Within MACE-MPA-0 (machine-learned potential), Ag₂AuTlTiTe₄ (P-42m) is found to have a lowest Γ-point phonon frequency excluding acoustic modes (imaginary reported as negative) of 17.96 cm^-1. Within HSE12s, FeB-type HfSi (Pnma) (+1% biaxial strain in the (100) plane) is found to have a calculated Eg of 0.00 eV. MnGaSn (I4mm) (+1% biaxial strain in the (001) plane) was studied in DFT (LDA), where its net spin moment equals 0.00 Bohr magnetons per atom. Within hybrid DFT (HSE06), the V-Rh compound V₈Rh (I4/mmm) is found to have a volume per atom of 13.0 Å³/atom. Within DFT (r2SCAN), the rubidium tin magnesium telluride Rb₂SnMg₂Te₄ (C2/m) (remark: doubtful) is found to have a conduction-band effective mass of 0.42 m₀. Within PBE0, B₄P₃Sb (Amm2) (+1.5% uniaxial strain along [100], other dimensions held) is found to have a calculated min. direct gap of 2.041 eV. Within rMS-RPBEl, the gallium oxide Ga₂O₃ (R-3) (at 3 GPa) is found to have a volume per atom of 10.3 Å³/atom. Experimentally, Ga2O3 (C2/m) at ambient pressure has a volume of 10.44 Å³/atom (273 K, diffraction). Within r2SCAN+rVV10, RhPd3 (I4/mmm) is found to have a DOS within ~0.2 eV of EF of 1.934 states/eV per atom, an avg. Fermi velocity vF of 2.535 10⁵ m/s and a largest local spin magnetic moment μ_spin of 0.000 Bohr magnetons. Mg2In2O5 (R3m) (-1.5% uniaxial strain along [0001]) was studied in r2SCAN+D3(BJ), where its average ε∞ equals 3.667, its polarization-averaged long-wavelength refractive index equals 1.915 and its Δn (ne − no) equals -0.064. CaCu2SiSe4 (I-42m) was studied in DFT-PBEsol, where its ΘD (elastic) equals 170.1 K. Within r2SCAN+D3(BJ), the strontium calcium iodide SrCaI₄ (P2/m) (-2% biaxial strain in the (100) plane) (remark: without LO-TO splitting) is found to have a highest optical phonon frequency at Γ of 199 cm^-1. Within PET-OMat-S (machine-learned potential), the potassium sodium cadmium hydride KNa₂CdH₅ (Immm) is found to have a G_Hill of 14.57 GPa, a polycrystalline Young's modulus (Hill) of 36.80 GPa, a Poisson's ratio νH in the Hill approximation of 0.263, an aggregate compressional wave velocity VP of 4.263 km s⁻¹, an aggregate shear-wave velocity VS of 2.419 km s⁻¹ and a ΘD (elastic) of 324.6 K. Within DFT (LDA), the Zr-Bi compound Zr₃Bi₂ (R-3m) is found to have a volume per atom of 24.4 Å³/atom. Within hybrid DFT (HSE06), Mg₆SeS₅ (P-62m) is found to have a ΔEf of -1.53 eV per atom. half-Heusler HfRuSb was studied in DFT (LDA), where its calculated Eg equals 0.00 eV. Within DD-RSH-CAM, the magnesium zinc sulfide MgZn₃S₄ (P-43m) is found to have a calculated Eg of 4.31 eV. Experimentally, Zn0.75Mg0.25S (alloy, P63mc) has a band gap of 3.95 eV (film, 300 K, optical transmission). CuSbTe (Pmn2₁) (on the lattice of NiSbTe) was studied in DFT-PBEsol, where its room-temperature resistivity equals 30.8 μΩ-cm. Pb₅SnS₅Se (P3m1) (+1.2% biaxial strain in the (0001) plane) was studied in PET-MAD-S 1.6 (machine-learned potential), where its volume per atom equals 27.2 Å³/atom. Ca₂HfZrSbP₃ (Pm) was studied in hybrid DFT (HSE06), where its volume per atom equals 22.7 Å³/atom. Within DFT-PBEsol, the Nb-V-Au compound Nb₂VAu₉ (P-3m1) is found to have a volume per atom of 17.2 Å³/atom. the yttrium palladium germanide YPd₂Ge₂ (I4/mmm) was studied in PET-OMAD-S (machine-learned potential), where its volume per atom equals 17.8 Å³/atom. the magnesium silver gallium selenide MgAgGaSe₃ (Cm) was studied in DFT (r2SCAN), where its lattice parameter a equals 13.77 angstrom, its lattice constant b equals 4.075 angstrom, its c-axis length equals 6.034 angstrom, its density equals 4.777 g cm⁻³, its ⟨dNN⟩ equals 2.466 angstrom and its lattice angle β of the conventional cell equals 115.7 deg. Mn4RhAu3 (I4/mmm) was studied in DFT-PBEsol (remark: not the ground state), where its DOS within ~0.2 eV of EF equals 0.681 states/eV per atom, its near-EF spin polarization equals -41.26 %, its G_Hill equals 42.80 GPa, its polycrystalline Young's modulus (Hill) equals 116.5 GPa, its elastic stiffness c11 equals 181.6 GPa and its elastic stiffness c12 equals 91.05 GPa. Within DFT (r2SCAN), GaO (Imm2) (+1% uniaxial strain along [010], other dimensions held) is found to have a ⟨dNN⟩ of 1.893 angstrom, a minimum first-shell distance around O of 1.893 angstrom and a largest O–ligand distance in the first coordination shell of 1.899 angstrom. the aluminum arsenide AlAs (P4₂/mnm) (-2.4% uniaxial strain along [110]) was studied in hybrid DFT (HSE06), where its calculated min. direct gap equals 2.016 eV. Experiment gives unstrained AlAs (cubic, F-43m) a smallest direct gap of 2.95 eV. the calcium palladium phosphide CaPd₂P₄ (I4/mmm) was studied in BEEF-vdW, where its volume per atom equals 19.6 Å³/atom. MoVTe4 (P-6m2) was studied in PBEsol+DMFT, where its maximum PM-phase persistent d-shell moment equals 0.811 Bohr magnetons, its largest instantaneous d-shell magnetic moment equals 2.026 Bohr magnetons and its quasiparticle mass enhancement equals 1.808. Within optB88-vdW, GaAl₃P₃N (Pmm2) is found to have a conduction-band effective mass of 0.19 m₀. Within PET-OMAD-S+D3(BJ) (machine-learned potential), HgInSbS (Cm) is found to have a max. Γ phonon freq. (computed cell) of 299.3 cm^-1. the scandium indium nitride Sc₂InN₃ (C2/c) was studied in hybrid DFT (HSE06), where its volume per atom equals 11.7 Å³/atom. TiPt₂Se₅Te (Cm) (at 1.5 GPa) was studied in r2SCAN+D3(BJ), where its DOS within ~0.2 eV of EF equals 0.115 states/eV per atom. Within DFT (LDA), Ba2ZnCd3Ge4 (C222) (on the lattice of Ba2MgCd3Ge4) (remark: doubtful) is found to have a DOS within ~0.2 eV of EF of 0.320 states/eV per atom.